DFT results

Compound; Space group; System; measured; Functional; Remark; Result
Ag₂PbSnCl₆; R3, no. 146; neutral V_Cl (site 1 of 2), 30-atom cell; -; DFT (r2SCAN); -; "net spin magnetic moment per cell 1 μB; highest spin moment of any atom 0.119 μB"
Hf5Si4; P41212; Sb substituting for Si (site 1 of 2), 1 in 16; -; DFT (r2SCAN); -; density of states within about 0.4 eV of the Fermi energy 0.461 states/eV per atom
CaMgIn; Pnma, no. 62; neutral Ca_Mg, 24-atom cell; -; DFT (r2SCAN); -; "mean outward NN displacement Δr around the defect 0.126 Å; maximum host-atom displacement Δr_max 0.175 Å"
Ba2Ag2Cu2Se3S; Cm; -; -; DFT-PBEsol; -; "reciprocal of the direction-averaged inverse hole effective mass 0.506 m0; maximum zone-centre phonon frequency ω_max of the modelled cell 361.8 cm-1"
IrCoGe4; P4/mmm; (101) surface, 13.3 Å film; -; DFT-PBEsol; -; density of states within about 0.2 eV of the Fermi energy 0.479 states/eV per atom
Ge₃Cl₈; P2₁/c, no. 14; -; -; hybrid DFT (HSE06); doubtful: it includes the strain energy of another functional's geometry; ΔHf -0.73 eV/atom
Sr₂CuAsO; P2₁/m, no. 11; -; -; SOGGA11; -; effective mass of electrons 0.20 m0
M-type GdTaO4; C2/c; (110) surface, 9.6 Å film; -; HSEsol; -; highest spin moment of any atom 6.936 μB
PdNi₇; Fm-3m, no. 225; Cd_Pd, 1 in 4; -; DFT (r2SCAN); doubtful: the average over energy may be far from the value at the Fermi level itself, and can even change the other way; spin polarization near EF -75.68 %
Mg4VO5; I4/m; -; -; DFT-PBEsol; not the ground state; V/N 9.4 Å3/atom
In₅AlP₄As₂; P-4m2, no. 115; Sn_In (next to 4 As), 1 in 20; -; DFT (r2SCAN); -; "computed largest gap near EF 0.766 eV; computed HOMO-LUMO gap 0.000 eV"
CoSI; C2/m, no. 12; two-dimensional structure, 1 layer; -; hybrid DFT (HSE06); -; computed energy gap 1.54 eV
Pb4Se3Te; P4/mmm; -; -; hybrid DFT (HSE06); -; "computed largest gap near EF 0.599 eV; computed HOMO-LUMO gap 0.599 eV"
SnSi2Ge3; Pmm2; neutral Ge vacancy (site 6 of 6), 24-atom cell, from the pure elements; -; DFT (LDA); doubtful: it includes the strain energy of another functional's geometry; formation energy E_f 2.49 eV
PtFe; Pmma, no. 51; -; PtFe (P4/mmm): saturation moment per atom = 1.7 μB (magnetization); DFT-PBEsol; -; net spin moment 1.57 μB per atom
Cs2KCrBr6; Fm-3m; -; -; hybrid DFT (HSE06); -; "computed largest gap near EF 3.123 eV; computed HOMO-LUMO gap 3.123 eV; highest spin moment of any atom 2.977 μB"